* Li3Br2Cl (space group P-3m1): r2SCAN net magnetization 0.00 Bohr magnetons per atom
* K3Ta3O6(BO3)2 (space group #189): r2SCAN mean atomic volume 13.1 A^3/atom [experimental value: volume 13.02 Å³/atom (diffraction)]
* BiAuBr6 (space group #2): r2SCAN+rVV10 ΔH_f -0.43 eV atom⁻¹
* SrIrGe3 (space group #107): PBEsol ΔH_f -0.58 eV atom⁻¹
* NaCaPt2P2 (space group P-6m2): r2SCAN+rVV10 density 7.28 g/cm³, decomposition energy (negative if stable) 73 meV/atom, cohesive energy 4.68 eV atom⁻¹, density of states at the Fermi level 0.54 per eV per atom
* ScFeIr6 (space group #123): r2SCAN theoretical VBM–CBM gap 0.00 eV
* KAuTe2 (space group #127), gap: HSE06, wavelength: 589, thickness: 500: r2SCAN+rVV10 with independent particles and HSE06's gap, at long wavelengths static refractive index in the independent-particle approximation 3.15, Δn(ω→0) in the IPA 1.015
* ScBe2P2 (space group #164): r2SCAN, from the optical spectrum Drude plasma frequency 4.60 eV
* YPt2B2C (space group #139): isotropic Eliashberg theory in PBEsol isotropic Eliashberg T_c 16.0 K [experimental value: superconducting temperature 10 K (LuNi2B2C type)]
* CsGeF3 (space group #160): r2SCAN+rVV10 mean atomic volume 20.3 A^3/atom
* CsBi5S8 (space group #12): a learned potential, harmonic, on a structure that the potential relaxed and DFT didn't frequency of the softest zone-centre optic mode with a machine-learning interatomic potential (negative when imaginary) 25 cm-1, MLIP highest zone-center phonon frequency without the non-analytical correction 294 cm-1, minimum phonon frequency over cell-doubling q-points with a machine-learned interatomic potential (negative values denote imaginary frequencies) 7 cm-1, MLIP minimum phonon frequency ω_min (negative if imaginary, otherwise 0) 0 cm-1, highest phonon frequency from a machine-learned interatomic potential 294 cm-1, average vibrational frequency calculated with a machine-learned force field 132 cm-1
* Sr2SnSe3 (space group #62): r2SCAN+rVV10 ΔH_f -1.72 eV atom⁻¹
* AgTiOF3 (space group #7): optB86b-vdW density 4.73 g/cm³, decomposition energy (negative if stable) -14 meV/atom
* RbBiMo2O8 (space group #49): r2SCAN+rVV10 theoretical VBM–CBM gap 2.71 eV
* CsSbF6 (space group #148): r2SCAN clamped-ion permittivity ε_∞ computed with the r2SCAN functional 2.03
* β-MgCl2: r2SCAN+rVV10 ΔH_f -2.23 eV atom⁻¹ [experimental value: MgCl2 (chlormagnesite, R-3m): formation enthalpy -641.3 kJ/mol (298.15 K)]